Calculated properties

Ni2CuGa (I-4m2) by r2SCAN → theoretical band gap Eg 0.0 eV
CaFe2Al3 (P4/mmm), +1.12% shear deformation between [110] and [001] by HSE06 → theoretical band gap Eg 0.0 eV
MgHgS2 (C2/m) by PBEsol (remark: doubtful) → hole conductivity effective mass (directional harmonic mean) 0.661 mₑ
Cu2CdHfSe2Te2 (Fmm2) by PBEsol → K0 59 GPa
MoNiSi2 (P4/nmm) by PET-OMat-S (machine-learned potential) → cell volume per atom 13 Å³ per atom
BeGaAlSe4 (I-4), (001) biaxial strain, ε = -1.6% by WC → E(ε) − E(0) 2.961 meV atom⁻¹, direction-averaged in-plane stress σip (positive for tension) -1.305 GPa
rock-salt InAs (Fm-3m), -1.5% uniaxial strain along [110] by GFN1-xTB (tight binding) → cell volume per atom 20 Å³ per atom [lab value: unstrained InAs (F-43m): volume 27.79 Å³/atom (diffraction)]
KMg2BO3Cl2 (R32) by MS-B86bl → cell volume per atom 23 Å³ per atom
CsRb2As (Fm-3m) by SCAN → average electron effective mass 0.17 mₑ
gallium(II) sulfide (GaS) (R-3m), +1.5% shear deformation between [11-20] and [0001] by PET-OMat-S+D3(BJ) (machine-learned potential) → E(ε) − E(0) 0.169 meV atom⁻¹, shear stress τ 0.161 GPa
YTiAl4 (F-43m), on the lattice of YScAl4 by PBEsol → λ 0.128, electron mean free path (EMFP) at room temperature 11.46 nm
YSc5AlN7 (R3m) by r²SCAN+D3(BJ) → formation energy per atom -2.1 eV per atom
FrRbKNaOBr2 (Imm2) by PBEsol → Hill shear modulus 6.72 GPa, VRH-averaged elastic modulus E 17.70 GPa, highest Gamma-point phonon wavenumber of the calculated cell 321.1 cm⁻¹, energy of mixing ΔE_mix (reference states: FrRbK2OBr2 and FrRbNa2OBr2, both in space group I4mm) -4.245 meV atom⁻¹, νH 0.318, polycrystalline longitudinal sound velocity 2.485 km/s
RbAgMgCl4 (I4mm), on the lattice of RbKMgCl4 by optB88-vdW → theoretical band gap Eg 2.5 eV
Pb4ZnSe2Te3 (R3m) by r2SCAN → cell volume per atom 31 Å³ per atom
WSSe (P-6m2), +1.2% shear deformation between [1-100] and [0001] by r²SCAN+rVV10 → theoretical Eg (direct) 1.094 eV [lab value: WSSe (alloy, P63/mmc): optical gap 1.77 eV (1 layer, micro-photoluminescence peak)]